ScNi3Ga2 (P63/mmc), -1% uniaxial strain along [0001] by HISS+SOC → density of states within about 0.4 eV of the Fermi level 0.311 states/eV per atom
Ga2NiPtZr8 (P422) by PBEsol → density of states within about 0.4 eV of the Fermi level 1.209 states/eV per atom, shear modulus (Hill average) 27.04 GPa, Young's modulus (Hill average) 75.69 GPa, elastic constant C11 180.1 GPa, elastic constant C12 111.8 GPa, elastic constant C13 93.87 GPa
Al2CrGe (I4/mmm) by MS-B86bl → density of states within about 0.4 eV of the Fermi level 0.457 states/eV per atom, largest spin moment on one atom 2.516 μB
AlAu2CuTe4 (Fmm2) by MS-B86bl → density of states within about 0.4 eV of the Fermi level 0.490 states/eV per atom
Nb3Se4 (P63/m) by PBEsol → density of states within about 0.4 eV of the Fermi level 0.411 states/eV per atom, shear modulus (Hill average) 48.97 GPa, Young's modulus (Hill average) 123.3 GPa, elastic constant C11 124.6 GPa, elastic constant C12 41.25 GPa, elastic constant C13 72.61 GPa
Ag2Al2NiRhTi2 (P-4m2) by vdW-DF3-opt2 → density of states within about 0.4 eV of the Fermi level 0.651 states/eV per atom
CoPt7 (I4/mmm), keeping the Rh7Co lattice by PBEsol → density of states within about 0.4 eV of the Fermi level 1.326 states/eV per atom, largest spin moment on one atom 1.839 μB
BiIn2IrO8 (Cmmm), biaxial ε_∥ = +0.8%, (001) plane by PBEsol → density of states within about 0.4 eV of the Fermi level 0.284 states/eV per atom, spin polarisation near the Fermi level 10.89 %, largest spin moment on one atom 0.804 μB, energy relative to the unstrained cell 1.026 meV/atom, mean in-plane stress, positive in tension 2.005 GPa
Co9TiVW (R3m) by PBEsol → density of states within about 0.4 eV of the Fermi level 1.108 states/eV per atom
Ni7PdSi8 (Cm), biaxial ε_∥ = +2%, (010) plane by PBEsol → density of states within about 0.4 eV of the Fermi level 0.304 states/eV per atom, energy relative to the unstrained cell 3.435 meV/atom, mean in-plane stress, positive in tension 1.593 GPa
CoNiPt4 (P4/nmm), under +3% shear between [110] and [001] by HSE06 → density of states within about 0.4 eV of the Fermi level 0.372 states/eV per atom, spin polarisation near the Fermi level -16.13 %, largest spin moment on one atom 2.441 μB, energy relative to the unstrained cell -3.513 meV/atom, shear stress 2.377 GPa
W4VB6 (Cmmm) by PBEsol → density of states within about 0.4 eV of the Fermi level 0.384 states/eV per atom
Cu2Si2U (I4/mmm) by PBEsol → density of states within about 0.4 eV of the Fermi level 1.297 states/eV per atom, largest spin moment on one atom 1.929 μB; vs observed: ordered moment 2 μB (for U, neutron powder diffraction)
MgTi2O4 (Cmcm), +1.5% biaxial strain in the (001) plane by LDA → density of states within about 0.4 eV of the Fermi level 0.442 states/eV per atom
Cl2NiO2Sr2 (I4/mmm), ferromagnetic by TASK → density of states within about 0.4 eV of the Fermi level 0.297 states/eV per atom, spin polarisation near the Fermi level -67.40 %, largest spin moment on one atom 1.059 μB
MoP2V (P63/mmc) by v2-sregTM → density of states within about 0.4 eV of the Fermi level 0.515 states/eV per atom